Calculated properties

rhombohedral PbSiF6 (R-3) | LDA | length of lattice vector a 4.989 Å | lattice constant c 13.95 Å | theoretical density 5.790 g/cm3 | mean nearest-neighbour (NN) spacing 1.780 Å | shortest Pb–neighbor distance in the first coordination shell 2.463 Å | longest Pb bond length in the first coordination shell 2.463 Å
half-Heusler NiVAs | GGA-PBE | average volume per atom 14.8 Å3/atom
orthorhombic GaB3N3As (Pmm2) | PBE+D3(BJ) | computed bandgap energy 0.00 eV
rock salt NaH, -2.4% uniaxial strain along [001] | HSE06@PBE | computed bandgap energy 4.87 eV
cubic perovskite HgCsF3 (Pm-3m) | GGA-PBEsol | average volume per atom 19.2 Å3/atom [observed: volume = 19.09 Å³/atom (diffraction)]
orthorhombic TiHfSi2 (Pmc21), +2% biaxial strain in the (001) plane, other dimensions held | GGA-PBE | density of electronic states g(E) within roughly 0.2 eV on either side of the Fermi level 0.291 states/eV per atom | ΔE vs. the undeformed cell 13.21 meV atom⁻¹ | mean in-plane stress (negative in compression) 6.406 GPa
cubic ZnMg3O4 (Pm-3m), at 5 GPa | PBE+D4 | average volume per atom 9.5 Å3/atom
orthorhombic AlIn3P2As2 (Amm2), Amm2 order with 42% unlike pairs | LDA (remark: doubtful: it includes the strain energy of another functional's geometry) | ΔE vs. Pmm2 order 5.751 meV atom⁻¹
rock-salt HfN (Fm-3m), +1.5% biaxial strain in the (001) plane | MACE-MPA-0 (machine-learned potential) | lowest Γ-point phonon frequency excluding acoustic modes (imaginary reported as negative) 371.8 1/cm
rhombohedral NbTi2Zr4N7 (R-3m) | GGA-PBE | formation energy from the elements -1.61 eV/atom
SnO, sheet, +6% biaxial strain in its plane | GGA-PBE | ΔE vs. the undeformed cell 48.87 meV atom⁻¹ | mean in-plane 2D stress (positive = tensile) 3.152 N/m
2H-SiGe | MACE-MPA-0 (machine-learned potential) | Hill-averaged shear modulus G_H 46.44 GPa | E_VRH 116.0 GPa | energy relative to the P3m1 phase 8.30 meV atom⁻¹
Al2InGaO6 (P-6m2) | GGA-PBEsol | conduction-band effective mass 0.26 m₀
full-Heusler InNi2Ti, -0.75% biaxial strain in the (001) plane | MACE-MPA-0 (machine-learned potential) | ΔE vs. the undeformed cell 0.415 meV atom⁻¹ | mean in-plane stress (negative in compression) -0.599 GPa
2H-SnS2 (P-3m1), +2% uniaxial strain along [1-100], other dimensions held | HSE06 | computed minimum vertical band gap 2.242 eV [observed: unstrained SnS2 (CdI2 type (C6), P-3m1): smallest direct gap = 2.88 eV (direct transition, optical absorption)]
trigonal ZnCdSe2 (P3m1), at 6 GPa | PET-MAD-S 1.6 (machine-learned potential) | lowest Γ-point phonon frequency excluding acoustic modes (imaginary reported as negative) 30.18 1/cm
PtSSe, sheet | r²SCAN (remark: doubtful) | CBM depth below vacuum 4.86 eV
Ba2SrTi3O9 (Cmmm) | GGA-PBEsol | conduction-band effective mass 0.56 m₀
rhombohedral Pb4SSe2Te (R3m), +0.5% biaxial strain in the (0001) plane | PET-OMat-S (machine-learned potential) | average volume per atom 30.7 Å3/atom
rhombohedral PbSiGe2 (R3m) | PET-OMAD-S (machine-learned potential) | formation energy from the elements 0.23 eV/atom
Ge7Se6Te (C2/m), at 3 GPa | r²SCAN | computed bandgap energy 0.00 eV
monoclinic Si2CGe (Cm), -1.2% uniaxial strain along [100] | PBE+D3(BJ) | density of electronic states g(E) within roughly 0.4 eV on either side of the Fermi level 0.149 states/eV per atom
rhombohedral InYN2 (R-3m), on the lattice of ScInN2 | LDA | lowest Γ-point phonon frequency excluding acoustic modes (imaginary reported as negative) 145.4 1/cm
Be3ZnO4 (Amm2) | HSE06@PBE | computed bandgap energy 5.46 eV